With LDA, we obtain for a sheet of NbBiCl (P3m1) (2 layers) (remark: doubtful) a work function of 4.11 eV.

Calculations on Ti2CGe MAX phase (P63/mmc) with PBE yield a lattice constant a of 3.091 Å and a lattice constant c of 13.00 Å. Measurements on Ti2CGe (P63/mmc) find a = 3.078 Å (powder).

Calculations on a neutral C-on-Si antisite in TiSiC2 (P3m1) (36-atom cell, from the pure elements) with MACE-MPA-0 (machine-learned potential) yield a defect formation energy of 4.30 eV.

With r2SCAN, we obtain for a Ge-for-B substitution in a sheet of BN (1-in-16 replacement) a substitution energy of 4.90 eV.

Calculations on Hf2ZrSn3N8 (C2/m, #12) with PBE yield a computed band gap of 0.00 eV.

With PBEsol, we obtain for Hf2ZrTiO8 (I-4, #82) (remark: doubtful: the cell and its end members may not have kept one structure) an energy of mixing from HfZrO4 and HfTiO4 in the I41/a structure of 3.660 meV/atom.

Calculations on an ultrathin sheet of Mo2S3Se (C2/m, #12) (1L nanosheet) with HSE06@PBE (remark: doubtful) yield an electron affinity of 3.42 eV.

Calculations on an ultrathin sheet of tetradymite-type Sb2SeTe2 (N = 3 layers) with PBE+D3(BJ) yield a cleavage energy of 0.46 J/m2.